FeCoLa2O6 (R-3, no. 148)
functional: r²SCAN+U shifted to the HSE06 gap
n⊥c (λ = 589 nm): 2.49
refractive index along the c axis at 589 nm: 2.44

Tl2Ba3PuO9 (P-3m1)
functional: r²SCAN shifted to the HSE06 gap
n⊥c (λ = 589 nm): 2.48
refractive index along the c axis at 589 nm: 2.42

CdK3Br5 (I4/mcm, no. 140)
functional: r²SCAN+rVV10 shifted to the HSE06 gap
n⊥c (λ = 589 nm): 1.77
refractive index along the c axis at 589 nm: 1.79

ThAgRbSe3 (Cmcm, no. 63)
functional: r²SCAN+rVV10 shifted to the HSE06 gap
refractive index along the a axis at 589 nm: 2.69
refractive index nb at 589 nm: 2.44
refractive index along the c axis at 589 nm: 2.69

perovskite praseodymium scandate
functional: r²SCAN shifted to the HSE06 gap
refractive index along the a axis at 589 nm: 2.08
refractive index nb at 589 nm: 2.05
refractive index along the c axis at 589 nm: 2.10
measured: PrScO3 (Pnma): refractive index = 2.2 (film, ellipsometry at 400 nm)

MnHoCsCl6 (P312, no. 149)
functional: r²SCAN+U+rVV10 shifted to the HSE06 gap
n⊥c (λ = 589 nm): 1.67
refractive index along the c axis at 589 nm: 1.66

Np2LaCs3Te6 (C2/m, no. 12)
functional: r²SCAN+rVV10 shifted to the HSE06 gap
refractive index at 589 nm for light polarized nearly perpendicular to the ab plane: 2.61
589 nm refractive index along an indicatrix axis inclined at 27° to a: 2.86
RI at 589 nm (vibration direction 27° from b): 3.42

CuV2F12 (P-1)
functional: r²SCAN+rVV10 shifted to the HSE06 gap
n(589 nm) at 9° from c: 1.75
RI at 589 nm (vibration direction 21° from b): 1.79
589 nm refractive index along an indicatrix axis inclined at 41° to a: 1.82

KNa2AsO4 (I-42m)
functional: r²SCAN shifted to the HSE06 gap
n⊥c (λ = 589 nm): 1.59
refractive index along the c axis at 589 nm: 1.60

PbZrO3 (lead zirconate) (Amm2, no. 38)
functional: r²SCAN shifted to the HSE06 gap
refractive index along the a axis at 589 nm: 2.39
refractive index nb at 589 nm: 2.38
refractive index along the c axis at 589 nm: 2.34
measured: PbZrO3 (Pbam): refractive index = 2.18 (at 589 nm, middle principal value), refractive index = 2.2 (at 589 nm, greatest principal value)

PaK3Ge2Se6 (C2/m, no. 12)
functional: r²SCAN+rVV10 shifted to the HSE06 gap
index of refraction at 589 nm for light polarized perpendicular to the ab-plane: 2.51
refractive index nb at 589 nm: 3.07
refractive index along the a axis at 589 nm: 3.07

C5H8N2O5 (P-1, no. 2)
functional: r²SCAN+rVV10 shifted to the HSE06 gap
589 nm refractive index along an indicatrix axis inclined at 26° to a: 1.52
n(589 nm) at 32° from c: 1.66
RI at 589 nm (vibration direction 37° from b): 1.71